Simulation summary

## Cu<sub>3</sub>Hf<sub>2</sub>Sc [P4/mmm, No. 123]
HSE06 hybrid DFT results
calculated bandgap energy: 0.00 eV

## barium triselenide [P-42<sub>1</sub>m, No. 113]
LMBJ results
calculated bandgap energy: 1.62 eV
experiment: band gap 1.6 eV (powder, optical absorption edge)